DFT results

Within r²SCAN, hexagonal ordered Mg0.5Zn0.5O [P-6m2] (-1.5% biaxial strain in the (10-10) plane) is found to have a calculated minimum vertical band gap of 2.554 eV. Measurements on Mg0.5Zn0.5O (alloy, P63mc) find a band gap of 4.5 eV (film).

Within GGA-PBEsol, rhombohedral InScY2N4 [R-3m] is found to have a calculated minimum vertical band gap of 1.426 eV.